DFT results

Calculations on cubic silver molybdate [Fd-3m] with vdW-DF-cx yield a V/N of 14.2 Å³/atom. As measured, Ag2MoO4 (Fd-3m) has a volume of 14.45 Å³/atom (298 K, diffraction).
With HSEsol, we obtain for beryllonite (sodium beryllium phosphate) a V/N of 10.5 Å³/atom. As measured, it has a volume of 10.74 Å³/atom (diffraction).